Calculated properties

When BiCd3NAs2 (No. 187) is calculated with rSCAN, the N(E) within ~0.2 eV of E_F is 0.166 states/eV per atom.

We ran GLLB-SC on ScMgSe2I (No. 119) and found that its orientationally averaged effective hole mass (harmonic average) is 1.431 m0.

When Nb3WMo3 (R3m) is calculated with PET-OMAD-S (machine-learned potential), the elastic stiffness constant C44 is 22.54 GPa, the Poisson's ratio (Voigt–Reuss–Hill average) is 0.425, the longitudinal sound velocity v_l (polycrystalline) is 4.859 km/s, the aggregate shear-wave velocity V_S is 1.750 km/s and the Debye temperature from elastic constants is 231.4 K.

In the lab, Zr (P63/mmc) shows a volume of 23.28 Å³/atom (diffraction). When alpha-zirconium (No. 194) is calculated with PBEsol, the V/N is 22.4 Å³ per atom.

When GeSi2N4 (No. 9) ((001)-plane biaxial strain: -1%) is calculated with PBEsol, the effective mass of electrons is 0.58 m0.

We ran rSCAN on VTaO5 (No. 6) and found that its calculated minimum direct band gap is 1.565 eV.

We ran revPBE on L12 Pt3In (Pm-3m) and found that its N(E) within ~0.2 eV of E_F is 0.782 states/eV per atom and its average band velocity magnitude at E_F is 3.794 10⁵ m/s.

When Al2CoTa (No. 119) is calculated with PBE (remark: doubtful: it includes the strain energy of another functional's geometry), the ΔE_f is -0.19 eV per atom.

We ran r2SCAN on potassium tetrafluorocuprate(II) (K2CuF4) (No. 14) and found that its calculated E_g is 2.23 eV.

We ran r2SCAN on Zn2Cd3Mg3O8 (No. 25) ((001)-plane biaxial strain: +3%) and found that its effective mass of electrons is 0.23 m0.

When W2Ta (No. 69) ([001] axis strained uniaxially by -2.4%) is calculated with MACE-MPA-0 (machine-learned potential), the V/N is 16.6 Å³ per atom.

We ran PBEsol on Zr3Si3P8 (No. 174) and found that its N(E) within ~0.4 eV of E_F is 0.363 states/eV per atom.

When cristobalite-type boron phosphate (No. 82) ([110] axis strained uniaxially by -1%) is calculated with r2SCAN (remark: doubtful), the orientationally averaged effective hole mass (harmonic average) is 3.657 m0.

When BiAgCs2Sb2 (No. 115) is calculated with PBEsol, the calculated E_g is 0.00 eV.

When KLaO2 (No. 194) is calculated with SevenNet-0 (machine-learned potential), the bulk modulus K is 87 GPa.

When Ca2Mg4AsBi3 (No. 8) ([001] axis strained uniaxially by +2.4%) is calculated with PBE, the effective mass of electrons is 0.05 m0.